PET-OMat-S (machine-learned potential) gives strontium nickelate (SrNiO3) (#186) (-2.25% biaxial strain in the (11-20) plane) an energy relative to the unstrained cell of 7.200 meV/atom and a mean in-plane stress, positive in tension of -4.278 GPa.
PET-OMat-S (machine-learned potential) predicts that Cs2Au2HfSe4 (#21) has a bulk modulus of 22 GPa.
r2SCAN meta-GGA predicts that Hf3Mo2C2N3 (#160) (at 5 GPa) has a lattice constant a of 3.212 Å, a lattice constant c of 37.77 Å, a density of 11.71 g/cm³, a mean distance to the nearest neighbour of 2.186 Å, a shortest distance from N to its first shell of neighbours of 2.182 Å and a longest distance from N to its first shell of neighbours of 2.447 Å.
r2SCAN meta-GGA gives In2NP (P3m1) (P3m1 order with 38% unlike pairs) a volume of 20.4 Å³ per atom.
AM05 predicts that post-aragonite calcium carbonate (at 2 GPa) (remark: doubtful) has a hole mass (harmonic mean over directions) of 1.377 m_e.
SevenNet-l3i5+D3(BJ) (machine-learned potential) predicts that a sheet of Bi2O2ClBr (-2% biaxial strain in its plane) (remark: without LO-TO splitting) has a highest zone-center phonon frequency of 550 cm⁻¹.
r2SCAN meta-GGA predicts that Y6ScInN8 (P2/m) (-1.6% uniaxial strain along [100]) has a longest distance from Sc to its first shell of neighbours of 2.344 Å and a mean transverse strain of 0.367 %.
r2SCAN meta-GGA gives MnRu2Zn (#225) (remark: not the ground state; doubtful) an elastic Debye temperature of 406.1 K.
MACE-MPA-0 (machine-learned potential) gives Mn4HgS4Te (#8) (remark: without LO-TO splitting) a highest zone-center phonon frequency of 259 cm⁻¹.
GGA-PBEsol gives Hf2TiMoN2 (#38) a volume of 13.5 Å³ per atom.
DFT-LDA gives Ba2OsBiO6 (#148) a net magnetic moment of 0.28 μB per atom.
M11 gives MnS6F2 (#12) (-1.2% biaxial strain in the (010) plane) a theoretical band gap of 7.13 eV.
WC predicts that YTiF6 (Fm-3m) (-1% biaxial strain in the (110) plane) has a density of states within about 0.2 eV of the Fermi level of 0.854 states/eV per atom, a spin polarisation near the Fermi level of 100 % and a largest spin moment on one atom of 0.877 μB.
GGA-PBEsol predicts that Ag4InGa (#63) (-1% biaxial strain in the (100) plane) has a density of states within about 0.4 eV of the Fermi level of 0.232 states/eV per atom, an energy relative to the unstrained cell of 1.977 meV/atom and a mean in-plane stress, positive in tension of -1.936 GPa.
PET-MAD-S 1.6 (machine-learned potential) gives Ag2AlGaSe4 (I-4) (+0.8% biaxial strain in the (001) plane) a volume of 24.8 Å³ per atom.
GGA-PBEsol gives LaFeO3 (R-3c) (spins parallel) a lattice constant a of 5.427 Å, a lattice constant c of 13.09 Å, a density of 7.244 g/cm³ and a mean distance to the nearest neighbour of 2.033 Å. In the lab, LaFeO3 (orthorhombic perovskite, Pbnm setting, Pnma) shows a density of 6.656 g/cm³ (X-ray density).
r2SCAN meta-GGA gives CaBi2SiO6 (#146) a formation energy of -2.14 eV per atom.
MACE-MPA-0 (machine-learned potential) predicts that LiCuIn2Se4 (#121) (remark: without LO-TO splitting) has a highest zone-center phonon frequency of 344 cm⁻¹.
SG4 predicts that TaWNb2Si4P4 (#107) has a density of states within about 0.4 eV of the Fermi level of 0.238 states/eV per atom.
GAM predicts that La2NiGaO6 (#12) (spins alternating (001) planes) has a theoretical band gap of 0.17 eV.
GGA-PBEsol predicts that Pb2ZnGe2O7 (P-421m) has a volume of 15.1 Å³ per atom.
r2SCAN+D3(BJ) predicts that ZrTiSe4 (#10) (-3% biaxial strain in the (001) plane, other dimensions held) has a mean distance to the nearest neighbour of 2.571 Å, a shortest distance from Zr to its first shell of neighbours of 2.645 Å and a longest distance from Zr to its first shell of neighbours of 2.663 Å.
rVV10 gives C12H8AgN5O3 (#5) a volume of 10.8 Å³ per atom. In the lab, it shows a volume of 11.46 Å³/atom (293 K, diffraction).
r2SCAN+D3(BJ) predicts that oxygen (O) (#139) (at 2 GPa) has a lattice constant a of 2.327 Å and a density of 2.711 g/cm³. Experimentally, O2 (solid) at ambient pressure has a density of 1.512 g/cm³ (30 K).